At the DFT (r2SCAN) level, SiGe (space group P-6m2) ((0001) in-plane biaxial strain of +0.8%) (remark: doubtful) shows a static dielectric constant of 12.9.
According to DFT (r2SCAN), PbFCl-type LaOCl has a static dielectric constant of 15.2. Experimentally, LaOCl (P4/nmm) has a static permittivity of 10.8 (nanostructure, along c).
At the DFT (PBEsol) level, AgCl (space group P6_3mc) (remark: doubtful) shows a static dielectric constant of 6.8. Experimentally, AgCl (Fm-3m) has a static permittivity of 11.2 (298 K, at 1 MHz).
According to PBE+D3(BJ), carobbiite (KF) has a static dielectric constant of 5.9. In experiments on it, the static permittivity is 5.5 (NaCl type, infrared reflectivity oscillator fit).
At the DFT-LDA level, ideal β-cristobalite GeO2 (space group Fd-3m) shows a static dielectric constant of 5.6. Experiment gives GeO2 (P42/mnm) a static permittivity of 14.5 (single crystal, in the basal plane, infrared reflectance).
According to DFT (r2SCAN), LiCa3MgB3N6 (space group R-3m) has a static dielectric constant of 15.2.
At the DFT (PBE) level, wurtzite CuI (+1.6% axial strain along [0001] at fixed cross-section) (remark: doubtful) shows a static dielectric constant of 7.9. In experiments on unstrained CuI (phase not stated), the static permittivity is 6.5 (4 K).
At the DFT (PBEsol) level, GaP (space group R-3m) ((11-20) in-plane biaxial strain of -0.5%) (remark: doubtful) shows a static dielectric constant of 13.7. Measurements on unstrained GaP (zinc blende, F-43m) find a static permittivity of 11.11 (300 K).
At the revPBE+D3(BJ) level, wurtzite BeSe (space group P63mc) shows a static dielectric constant of 7.4.
According to DFT (PBE), MgScAlO4 (space group R3m) ((0001) in-plane biaxial strain of +1.5%) has a static dielectric constant of 14.6.
According to PBE+D3(BJ), CdHgCl4 (space group C2/m) has a static dielectric constant of 8.3.
According to DFT (PBEsol), buetschliite (K2CaC2O6) (+3% [1-100] uniaxial strain) has a static dielectric constant of 7.7.
According to DFT (PBE), ScSbO4 (space group Cmmm) (under +1.8% shear between [001] and [010]) has a static dielectric constant of 15.2.
At the DFT (PBE) level, ScGaN2 (space group P3m1) shows a static dielectric constant of 13.3.
According to DFT (PBEsol), K2AuAs (space group Cmcm) (+1% biaxial strain in the (001) plane) (remark: doubtful) has a static dielectric constant of 13.6.
According to DFT (PBEsol), sinoite (Si2N2O) ((010) in-plane biaxial strain of +3.6%) has a static dielectric constant of 6.4. Measurements on unstrained Si2N2O (Cmc21) find a static permittivity of 6.17 (dielectric measurement at 1 MHz).
According to PBE+D3(BJ), WMoSe4 (space group P-6m2) ((0001) in-plane biaxial strain of -1%) has a static dielectric constant of 14.0.
At the PBE+D3(BJ) level, BiTeCl (space group P6_3mc) ((0001) in-plane biaxial strain of -0.8%) (remark: doubtful) shows a static dielectric constant of 23.2.
According to DFT (PBE), Sc2GaN3 (space group P-3m1) has a static dielectric constant of 51.6.
According to DFT (PBEsol), trigonal K2GeF6 (+1% [0001] uniaxial strain) has a static dielectric constant of 7.9.
According to DFT (r2SCAN), Cs3NbO8 (space group I-42m) (keeping the Rb3NbO8 lattice) has a static dielectric constant of 6.4.
According to DFT (PBEsol), Li3BN2 (space group I4_1/amd) has a static dielectric constant of 13.2.
At the DFT (PBEsol) level, anti-CdCl2-type Cs2O (space group R-3m) (-1.2% biaxial strain in the (0001) plane) shows a static dielectric constant of 12.1.
According to DFT (PBE), Sc3InN4 (space group C2/m) (at 6 GPa) has a static dielectric constant of 43.4.
According to DFT (PBE), Li2ClBr (space group R-3m) (under +2.25% shear between [1-100] and [0001]) has a static dielectric constant of 17.6.
At the DFT (PBEsol) level, SnSiO4 (space group Cmmm) ((001) in-plane biaxial strain of -0.5%) shows a static dielectric constant of 12.8.
According to DFT (PBEsol), NaLiSe (space group P4/nmm) has a static dielectric constant of 7.7.
At the DFT (PBE) level, B2Te5 (space group I4/m) (remark: doubtful) shows a static dielectric constant of 21.9.
According to DFT (r2SCAN), β-Ge3N4 has a static dielectric constant of 9.3. In the lab, Ge3N4 (phase not stated) shows a static permittivity of 6.5 (film).
According to DFT (PBEsol), γ-P3N5 (under 6 GPa pressure) has a static dielectric constant of 10.7. When P3N5 (amorphous) is measured, the static permittivity is 4.4 (film, 298 K, plasma-deposited, independent of frequency).
At the DFT (PBE) level, BaMgTi2O6 (space group Pmm2) shows a static dielectric constant of 16.3.
At the DFT (PBEsol) level, MgZnSe2 (space group P3m1) shows a static dielectric constant of 8.8.